DFT results

Task: estimate the LDA result for Hf2CN (C2) (+1.5% biaxial strain in the (001) plane).
Answer: density of electronic states g(E) within roughly 0.4 eV on either side of the Fermi level 0.240 states/eV per atom

Q: What does r2SCAN give for Ti₂CoNi₃Si₆ (#38) (under uniaxial strain of +3% in the [001] direction)?
A: The density of electronic states g(E) within roughly 0.4 eV on either side of the Fermi level is 0.276 states/eV per atom.

Task: estimate the vdW-DF-cx result for ZrTi₂N₃ (#164) (17% unlike-species pairs, P3m1 ordering).
Answer: density of electronic states g(E) within roughly 0.4 eV on either side of the Fermi level 0.376 states/eV per atom and energy difference ΔE with respect to the P3̄m1 arrangement having 33% dissimilar-atom pairs 1.347 meV per atom

Task: estimate the PBEsol result for Au₃Cu₃Sn₅In (#156).
Answer: density of electronic states g(E) within roughly 0.4 eV on either side of the Fermi level 0.337 states/eV per atom

Q: What does LDA give for L12 PdFe₃ (ferromagnetic order)?
A: The density of electronic states g(E) within roughly 0.4 eV on either side of the Fermi level is 1.145 states/eV per atom, the DOS spin polarization near EF is -59.17 % and the largest atomic spin magnetic moment is 2.723 μ_B.

Q: What does LDA give for TaNbN₂ (#10) (at a pressure of 12 GPa)?
A: The density of electronic states g(E) within roughly 0.4 eV on either side of the Fermi level is 0.404 states/eV per atom.

Task: estimate the r2SCAN result for Pt₃IrSi₄ (#8) (under uniaxial strain of -0.5% in the [001] direction).
Answer: density of electronic states g(E) within roughly 0.4 eV on either side of the Fermi level 0.212 states/eV per atom, elastic strain energy 0.273 meV per atom and stress along the uniaxial loading direction (positive for tension) -1.222 GPa

Task: estimate the PBEsol result for iron(II) aluminate (#227) (under biaxial strain of +0.75% in the (001) plane) (remark: doubtful: the average over energy may be far from the value at the Fermi level itself, and can even change the other way).
Answer: density of electronic states g(E) within roughly 0.4 eV on either side of the Fermi level 0.395 states/eV per atom

Task: estimate the PBEsol result for Hf3Ni2Si3 (Cmcm) (-3% biaxial strain in the (001) plane).
Answer: density of electronic states g(E) within roughly 0.4 eV on either side of the Fermi level 0.518 states/eV per atom, elastic strain energy 32.39 meV per atom and mean biaxial stress (tension positive) -11.59 GPa

Task: estimate the optB88-vdW result for ZrPtS₂Se₂ (#164) (+4.5% shear, axes [11̄00] and [112̄0]).
Answer: density of electronic states g(E) within roughly 0.4 eV on either side of the Fermi level 0.154 states/eV per atom

Q: What does revTPSS give for NbAl₁₂ (#204)?
A: The density of electronic states g(E) within roughly 0.4 eV on either side of the Fermi level is 0.465 states/eV per atom.

Task: estimate the PBE+U result for TiIr₂NbO₈ (#65) (at a pressure of 4 GPa).
Answer: density of electronic states g(E) within roughly 0.4 eV on either side of the Fermi level 0.321 states/eV per atom

Q: What does r2SCAN give for Mn₂AgAl (#123) (treated as non-magnetic)?
A: The density of electronic states g(E) within roughly 0.4 eV on either side of the Fermi level is 1.538 states/eV per atom.

Task: estimate the PBE result for L10-ordered PtFe (remark: not the ground state).
Answer: density of electronic states g(E) within roughly 0.4 eV on either side of the Fermi level 1.026 states/eV per atom and largest atomic spin magnetic moment 2.881 μ_B
When PtFe (P4/mmm) is measured, the ordered moment is 2.8 μB (for Fe, by neutron diffraction, on a bulk sample).

Q: What does PBE give for MnFeSb (#129)?
A: The density of electronic states g(E) within roughly 0.4 eV on either side of the Fermi level is 0.831 states/eV per atom and the largest atomic spin magnetic moment is 3.312 μ_B.

Q: What does PBE give for HfNbTi2O8 (Pmmm) (-1% biaxial strain in the (100) plane) (remark: doubtful)?
A: The density of electronic states g(E) within roughly 0.4 eV on either side of the Fermi level is 0.340 states/eV per atom and the DOS spin polarization near EF is 21.01 %.

Task: estimate the PBE result for Mn₂Fe₃Pt₄Ni₃ (#38) (under uniaxial strain of -3% in the [001] direction).
Answer: density of electronic states g(E) within roughly 0.4 eV on either side of the Fermi level 1.018 states/eV per atom, DOS spin polarization near EF -33.50 %, largest atomic spin magnetic moment 3.304 μ_B, elastic strain energy 8.913 meV per atom and stress along the uniaxial loading direction (positive for tension) -7.458 GPa

Q: What does PBE give for Hf2Ti5IrSi8 (Pm) (+1.2% biaxial strain in the (010) plane)?
A: The density of electronic states g(E) within roughly 0.4 eV on either side of the Fermi level is 0.495 states/eV per atom.

Task: estimate the PBE result for InLiO (#123) (remark: doubtful).
Answer: density of electronic states g(E) within roughly 0.4 eV on either side of the Fermi level 0.180 states/eV per atom

Task: estimate the LAK result for CrTiVN₃ (#164) (at the lattice parameters of CrTiNbN₃).
Answer: density of electronic states g(E) within roughly 0.4 eV on either side of the Fermi level 0.560 states/eV per atom, DOS spin polarization near EF 46.85 % and largest atomic spin magnetic moment 2.743 μ_B

Task: estimate the PBEsol result for CuMnSb (#119) (under uniaxial strain of +1% in the [001] direction).
Answer: density of electronic states g(E) within roughly 0.4 eV on either side of the Fermi level 0.403 states/eV per atom, largest atomic spin magnetic moment 3.840 μ_B, elastic strain energy 0.381 meV per atom and stress along the uniaxial loading direction (positive for tension) 0.655 GPa
Experiment gives unstrained CuMnSb (cubic, F-43m) an ordered moment of 3.9 μB (for Mn, 4.2 K).

Q: What does PBEsol give for Ti₅NbC₃N₃ (#8) (under uniaxial strain of -1.6% in the [100] direction)?
A: The density of electronic states g(E) within roughly 0.4 eV on either side of the Fermi level is 0.328 states/eV per atom, the elastic strain energy is 3.764 meV per atom and the stress along the uniaxial loading direction (positive for tension) is -7.365 GPa.

Task: estimate the PBEsol result for Hf₃Ti₃CN₅ (#10).
Answer: density of electronic states g(E) within roughly 0.4 eV on either side of the Fermi level 0.368 states/eV per atom

Q: What does r2SCAN give for Ru₂CoNiSi₈ (#160)?
A: The density of electronic states g(E) within roughly 0.4 eV on either side of the Fermi level is 0.322 states/eV per atom.